Calculated properties

Sc6Al2O [Fm-3m]
functional: r²SCAN, Reuss's bound at 300 K
r2SCAN-calculated K_Reuss at 300 K: 80.5 GPa

ScTi3N4 [R-3m]
functional: r²SCAN, Reuss's bound at 300 K
r2SCAN-calculated K_Reuss at 300 K: 262.6 GPa

tetragonal Zn₂GeS₄ [I4̄2m]
functional: r²SCAN+rVV10, Reuss's bound at 300 K
r2SCAN-calculated K_Reuss at 300 K: 47.8 GPa

rhombohedral CrF₃ [R3̄c]
functional: r²SCAN, Reuss's bound at 300 K
r2SCAN-calculated K_Reuss at 300 K: 29.7 GPa
experiment: bulk modulus = 29.2 GPa (high-pressure neutron powder diffraction)

double perovskite Ba₂MnWO₆
functional: r²SCAN, Reuss's bound at 300 K
r2SCAN-calculated K_Reuss at 300 K: 129.6 GPa

cubic NiSi₂ [Fm3̄m]
functional: r²SCAN, Reuss's bound at 300 K
r2SCAN-calculated K_Reuss at 300 K: 154.7 GPa

triclinic Ge₃Si₁₃ [P1]
functional: r²SCAN, Reuss's bound at 300 K
r2SCAN-calculated K_Reuss at 300 K: 90.4 GPa

corundum-type Lu₂S₃
functional: r²SCAN, Reuss's bound at 300 K
r2SCAN-calculated K_Reuss at 300 K: 79.8 GPa

tetragonal Sc₂NiIn₈ [P4/mmm]
functional: r²SCAN, Reuss's bound at 300 K
r2SCAN-calculated K_Reuss at 300 K: 65.6 GPa

D03 FeCo₃
functional: r²SCAN, Reuss's bound at 300 K
r2SCAN-calculated K_Reuss at 300 K: 194.0 GPa

antiperovskite Sc₃InC
functional: r²SCAN, Reuss's bound at 300 K
r2SCAN-calculated K_Reuss at 300 K: 100.6 GPa

orthorhombic Zr₄AlC₂ [Cmcm]
functional: r²SCAN, Reuss's bound at 300 K
r2SCAN-calculated K_Reuss at 300 K: 147.5 GPa